Experiment gives Cs2Sb (Pnma) a volume of 46.27 Å³/atom (diffraction). PET-MAD-S 1.6+D3(BJ) (machine-learned potential) gives Cs2Sb [Pnma] a volume of 47.2 Å³/atom.
HSE06+D3 predicts that ordered HfS1.5Te0.5 [C2/m] has a volume of 24.8 Å³/atom.